First-principles data

## LaCsS6 in P4/nbm
DFT (r2SCAN) results
average volume per atom: 26.7 Å^3/atom

## NaLi5Sn2 in R3m
DFT (PBEsol) results
magnetic moment per atom: 0.00 μ_B/atom

## InTi2N in R-3m
anisotropic Eliashberg theory in PBEsol results
superconducting critical temperature Tc (anisotropic Migdal–Eliashberg): 6.3 K
experimental value: InTi2N (Cr2AlC type, P63/mmc): superconducting temperature 7.3 K (polycrystal, resistivity)

## BiPbLa6 in Fm-3m
DFT (r2SCAN) results
mass density: 7.91 g/cm³
signed distance to the hull of all other phases (positive above): 46 meV/atom
cohesive energy: 4.14 eV atom⁻¹
Fermi-level density of states: 1.31 per eV per atom

## Cd2PoSe in Pmn21
DFT (r2SCAN) results
average volume per atom: 33.3 Å^3/atom

## HgNdCsSe3 in Cmcm
DFT (r2SCAN) results
average volume per atom: 33.3 Å^3/atom
experimental value: volume 31.80 Å³/atom (153 K, diffraction)

## Ca3LiSbO6 in R-3c, element: Sb
a learned potential, harmonic, on a structure that the potential relaxed and DFT didn't results
frequency of the softest zone-centre optic mode with a machine-learning interatomic potential (negative when imaginary): 122 cm-1
ML-potential frequency of the top Gamma-point phonon excluding the LO shift: 733 cm-1
lowest phonon frequency at cell-doubling wavevectors from a machine-learning potential (negative if imaginary): 43 cm-1
largest imaginary phonon frequency from a machine-learning potential (given as negative, 0 if none): 0 cm-1
highest phonon frequency from a machine-learned interatomic potential: 761 cm-1
mean phonon frequency ⟨ω⟩ (MLIP): 335 cm-1

## Li2TiWO6 in Pc
r2SCAN, of the electrons alone, at long wavelengths results
index of refraction: 2.260
Δn: 0.112